First-principles data

Q: What does DFT (r2SCAN) give for Br5CsMgRb2 (space group Immm) (under biaxial strain of -1.5% in the (100) plane)?
A: The volume is 36.5 Å³ per atom.

Task: estimate the DFT-PBEsol result for As2Hg3In3PSe3 (space group Cm).
Answer: volume 27.9 Å³ per atom

Task: estimate the hybrid DFT (HSE06) result for AlMg2Zn3 (space group R-3m).
Answer: volume 17.3 Å³ per atom

Task: estimate the DFT (r2SCAN) result for AlCMo2 MAX phase.
Answer: volume 13.2 Å³ per atom

Task: estimate the DFT (r2SCAN) result for Ir3NiRu2Sc6 (space group C2/m).
Answer: volume 16.3 Å³ per atom

Q: What does r2SCAN+D3(BJ) give for Al3O6Sc (space group R-3)?
A: The volume is 9.6 Å³ per atom.

Task: estimate the DFT-PBEsol result for MgS2Sc (space group R-3m).
Answer: volume 17.2 Å³ per atom

Task: estimate the rVV10 result for Te2Ti3 (space group I4/mmm).
Answer: volume 22.5 Å³ per atom

Task: estimate the r2SCAN+SOC result for AlIr2Zn (space group I4/mmm).
Answer: volume 13.4 Å³ per atom

Q: What does HISS give for GeSc2Te (space group P63/mmc)?
A: The volume is 23.3 Å³ per atom.

Q: What does hybrid DFT (HSE06) give for Mn2ReFeB4 (space group Pm)?
A: The volume is 9.2 Å³ per atom.

Q: What does SCAN+rVV10 give for Ge5C3 (space group I-42m)?
A: The volume is 14.2 Å³ per atom.

Q: What does DFT-PBEsol give for Mg2Cd2SeTe3 (space group Fmm2)?
A: The volume is 32.0 Å³ per atom.

Q: What does OFR2 give for Al6Lu2Pd (space group P-3m1)?
A: The volume is 18.0 Å³ per atom.

Q: What does HSE06+D3(BJ) give for BrClN (space group P-1)?
A: The volume is 27.7 Å³ per atom.

Q: What does SevenNet-0+D3(BJ) (machine-learned potential) give for Al2As2InP (space group Pm)?
A: The volume is 23.6 Å³ per atom.

Task: estimate the MACE-MPA-0 (machine-learned potential) result for BiCl6HgRb (space group P312).
Answer: volume 35.9 Å³ per atom

Task: estimate the hybrid DFT (HSE06) result for KBC (space group P63/mmc).
Answer: volume 11.5 Å³ per atom

Q: What does DFT (LDA) give for AuBS2 (space group P21)?
A: The volume is 16.9 Å³ per atom.

Q: What does PET-OMAD-S+D3(BJ) (machine-learned potential) give for BaAgSeF (space group P4/nmm) (+2% uniaxial strain along [100])?
A: The volume is 20.7 Å³ per atom.

Q: What does DFT (r2SCAN) give for TaIr5 (space group C2/m)?
A: The volume is 14.7 Å³ per atom.

Task: estimate the rVV10 result for Se8Ti3Zr (space group R-3m).
Answer: volume 24.1 Å³ per atom

Q: What does DFT (r2SCAN) give for CoCu10Pt (space group C2/m) (at 6 GPa)?
A: The volume is 11.5 Å³ per atom.

Task: estimate the DFT (r2SCAN) result for Bi3KMg4 (space group P4/mmm).
Answer: volume 32.1 Å³ per atom

Q: What does HISS give for CuO4Sc2 (space group P4/ncc) (remark: not the ground state)?
A: The volume is 11.1 Å³ per atom.

In the lab, BiFeO3 (R3c) shows a volume of 12.48 Å³/atom (diffraction).
Task: estimate the vdW-DF2 result for BiFeO3 (space group R-3c) (remark: doubtful).
Answer: volume 12.5 Å³ per atom

Q: What does rev-vdW-DF2 give for Ba2C2Te (space group C2/m)?
A: The volume is 30.6 Å³ per atom.

Q: What does DFT-PBEsol give for Pd3Sr2 (space group Immm)?
A: The volume is 22.6 Å³ per atom.

Task: estimate the DFT-PBEsol result for As3Ga5PSb (space group R3m).
Answer: volume 23.3 Å³ per atom

Q: What does hybrid DFT (HSE06) give for AlF6Sr (space group Fm-3m) (under biaxial strain of +2.4% in the (001) plane)?
A: The volume is 19.4 Å³ per atom.

Q: What does BLYP give for SrCd2SnSi (space group I4mm)?
A: The volume is 28.3 Å³ per atom.

Task: estimate the PET-MAD-S 1.6 (machine-learned potential) result for IrRbS2 (space group R-3m).
Answer: volume 21.1 Å³ per atom